{"formula": "Ta3Se4(11-20) surface", "sg": "#176", "case": "10.0 Å thin film", "xc": "r2SCAN", "density of states within about 0.2 eV of the Fermi energy [states/eV per atom]": 0.452}
{"formula": "CaYPd4Al2(11-20) surface", "sg": "#187", "case": "10.8 Å thin film", "xc": "mBEEF", "work function Φ [eV]": 3.9}
{"formula": "Lu3AlO6", "sg": "R-3", "case": "neutral Lu interstitial, 40-atom cell", "xc": "SOGGA", "total magnetic moment per cell [μB]": 1, "maximum local spin moment [μB]": 0.283}
{"formula": "CdGa4Bi4S(010) surface", "sg": "#160", "case": "4.4 Å thin film", "xc": "PBEsol", "E_vac − E_VBM [eV]": 4.6}
{"formula": "Cd3ZnSSe3", "sg": "#38", "case": "Va(Se)^0 (next to 3 Cd and 1 Zn), relative to the pure elements, supercell of 32 atoms", "xc": "rev-vdW-DF2", "remark": "doubtful: it includes the strain energy of another functional's geometry", "E_form [eV]": 2.2}
{"formula": "InNO2", "sg": "#152", "xc": "DD-RSH-CAM", "theoretical E_g [eV]": 2.2}
{"formula": "BaCoO3", "sg": "#166", "case": "Mn(Co) (site 1 of 2), 1 out of 6", "xc": "HSE06", "total magnetic moment per cell [μB]": 8, "maximum local spin moment [μB]": 2.698}
{"formula": "Ga3Al2P4Sb", "sg": "#44", "case": "Ga(Al)^0 (next to 2 P and 2 Sb), relative to the pure elements, supercell of 50 atoms", "xc": "r2SCAN", "E_form [eV]": 0.2}
{"formula": "Rb3K2CuP2", "sg": "#166", "xc": "GAM", "volume per atom [Å³ per atom]": 33}
{"formula": "ZrTaSn2Se8", "sg": "#10", "case": "2D sheet, 1-layer-thick film", "xc": "MACE-MPA-0 (machine-learned potential)", "remark": "doubtful: it includes the strain energy of another functional's geometry", "formation energy per atom [eV/atom]": -0.7}
{"formula": "Na2CdCl4", "sg": "#65", "xc": "LDA", "formation energy per atom [eV/atom]": -1.7}
{"formula": "Ca3NTe", "sg": "#221", "case": "N(i)^0, 40-atom supercell", "xc": "r2SCAN", "density of states within about 0.4 eV of the Fermi energy [states/eV per atom]": 0.293}
{"formula": "VPd6Sb", "sg": "#123", "case": "C(i)^0, 32-atom supercell", "xc": "r2SCAN+D3(BJ)-ATM", "density of states within about 0.4 eV of the Fermi energy [states/eV per atom]": 0.622, "spin polarization P close to the Fermi level [%]": 32.34, "total magnetic moment per cell [μB]": 6.58, "maximum local spin moment [μB]": 1.955}
{"formula": "Sn3Ge3Se5Te", "sg": "#1", "case": "Va(Sn)^0 (next to 5 Se and 1 Te), 36-atom supercell", "xc": "r2SCAN", "avg. 1NN radial relaxation around the defect (+ outward, − inward) [Å]": 0.069, "displacement d_max of the most displaced host atom [Å]": 0.349}
{"formula": "Ba2CaAu", "sg": "#99", "case": "La(Ba) (9-fold site), 1 out of 16", "xc": "PBEsol", "density of states within about 0.4 eV of the Fermi energy [states/eV per atom]": 1.024}
{"formula": "Sn3PtS8", "sg": "#164", "xc": "LDA", "theoretical E_g [eV]": 1.3}
{"formula": "body-centered tetragonal NbO2", "sg": "#88", "case": "H(i)^0, 48-atom supercell", "expt.": "undoped NbO2 (I41/a): band gap 0.88 eV", "xc": "HSE06", "theoretical largest gap near E_F [eV]": 0.866, "theoretical HOMO-LUMO gap [eV]": 0.000}
{"formula": "Ag3Sn", "sg": "Cmcm", "expt.": "Ag3Sn (Pmmn): formation enthalpy -18.76 kJ/mol (298.15 K, solid-state EMF at 327-427 K)", "xc": "r2SCAN", "formation energy per atom [eV/atom]": 0.1}
{"formula": "MnIr4", "sg": "I4/m", "xc": "PBEsol+DMFT", "remark": "not the ground state", "largest lasting magnetic moment of any d shell in the paramagnetic regime [μB]": 2.844, "maximum instantaneous local moment of a d shell [μB]": 3.222}
{"formula": "KNaTa2O6", "sg": "Fm-3m", "case": "Cs substituting for K, 1 in 4", "xc": "SevenNet-l3i5 (machine-learned potential)", "energy of substitution [eV]": 1.6}
{"formula": "TaSe2", "sg": "P-6m2", "case": "C substituting for Se (site 1 of 4), 1 in 32", "xc": "HSE06+D3(BJ)", "remark": "doubtful: the cells may differ in a second way, such as a distortion that only some of them made, so their differences needn't come from the stated change", "energy of substitution [eV]": 2.6}
{"formula": "Hf2PdH2(101) surface", "sg": "#139", "case": "6.1 Å thin film", "xc": "r2SCAN", "surface energy σ [J m-2]": 2.0}
{"formula": "Mg3AuZn2", "sg": "#123", "xc": "BEEF-vdW", "remark": "without LO-TO splitting", "top zone-centre optical mode [cm^-1]": 246}
{"formula": "V3Cr2", "sg": "#139", "case": "W(Cr), 1 out of 10", "xc": "r2SCAN+rVV10", "density of states within about 0.4 eV of the Fermi energy [states/eV per atom]": 1.150}
{"formula": "Ta2MoMn", "sg": "#123", "case": "Zr(Ta), 1 out of 16", "xc": "HSE06", "density of states within about 0.4 eV of the Fermi energy [states/eV per atom]": 0.565}
{"formula": "WPd6Zn", "sg": "#123", "xc": "BLYP", "density of states within about 0.4 eV of the Fermi energy [states/eV per atom]": 0.486}
{"formula": "TiRuO3", "sg": "#148", "case": "B(i)^0, relative to the pure elements, supercell of 40 atoms", "xc": "LDA", "remark": "doubtful: it includes the strain energy of another functional's geometry", "E_form [eV]": 0.9}
{"formula": "scheelite-type LuVO4", "sg": "#88", "case": "Cu(V), 1 out of 4", "xc": "HISS", "theoretical HOMO-LUMO gap [eV]": 0.793, "total magnetic moment per cell [μB]": 2, "maximum local spin moment [μB]": 0.708}
{"formula": "VWGeSi3", "sg": "#99", "xc": "MACE-MPA-0 (machine-learned potential)", "formation energy per atom [eV/atom]": -0.3}
{"formula": "ScZrRuFe", "sg": "#216", "case": "Ta(Zr), 1 out of 8", "xc": "HSE06", "remark": "doubtful", "density of states within about 0.4 eV of the Fermi energy [states/eV per atom]": 0.363}
{"formula": "Ta2W2C3Si(010) surface", "sg": "#12", "case": "7.7 Å thin film", "xc": "PET-MAD-S 1.6 (machine-learned potential)", "surface energy σ [J m-2]": 2.5}
{"formula": "MnFe5CoGe", "sg": "#6", "xc": "HSE06", "theoretical E_g [eV]": 0.0}